First-principles data

Crystal  Symmetry  Functional  Volume [Å³ per atom]  expt.
Na3Au3Bi2  P-3m1  r²SCAN  30  -
LiAgTa2O6  R3  r2SCAN+rVV10  11  -
Ti2ZnB2  I4_1/amd  r²SCAN  11  -
PtCd4  Im-3m  r²SCAN  24  -
hexagonal Rb3Bi  -  r2SCAN+rVV10  50  -
Cu3InSe4  I-42m  PBEsol  22  -
Li2CaSiO4  Pmn21  r²SCAN  11  Li2CaSiO4 (I-42m): volume 10.33 Å³/atom (diffraction)
TlCrGeS4  P2/m  r²SCAN  23  -
KIO2F2  Pca2_1  r2SCAN+rVV10  17  volume 17.53 Å³/atom (diffraction)
Ba3Ag2Ge2Te  R-3m  PBEsol  31  -
ThGe  Fm-3m  r²SCAN  28  volume 27.63 Å³/atom (diffraction)
Mg3W2TeO12  P2/c  r²SCAN  11  -
Cu6P2S  Immm  r²SCAN  14  -
TlSbP2Se6  P2_1  r2SCAN+rVV10  27  -
ScAl2Ge2  P-3m1  r²SCAN  19  -
SbBr3  R-3c  r2SCAN+rVV10  32  SbBr3 (P212121): volume 34.39 Å³/atom (diffraction)
padmaite (BiPdSe)  -  r²SCAN  23  -
Ca2Rh3Ir  R-3m  r2SCAN+rVV10  17  -
KSr2Ca2Ta3S12  I-42d  r²SCAN  29  -
Hf6Zr2N  P-3m1  r²SCAN  21  -
ScGe2Cl6F  P-6m2  r2SCAN+rVV10  25  -
Ni8Ga9  P-3m1  r²SCAN  12  -
ZnC2PH6Cl  Cmc2_1  r2SCAN+rVV10  12  -
ZrPtP  P-6m2  PBEsol  17  -
SrThO2Te  Cmcm  HSE06  22  -
HfTiO4  Pca2_1  r²SCAN  11  -
Al(SeH)Se  Pma2  r2SCAN+D4  22  -
GaSbO4  Pnc2  r²SCAN  11  -
h-BN  P6_3/mmc  r2SCAN+rVV10  9  volume 9.04 Å³/atom (diffraction)
CaCu2O2  I4_1/amd  r²SCAN  13  -
K2CuTaSe4  Fddd  r2SCAN+rVV10  28  volume 28.92 Å³/atom (293 K, diffraction)
Cs2AuSbCl6  Fm-3m  r2SCAN+rVV10  30  -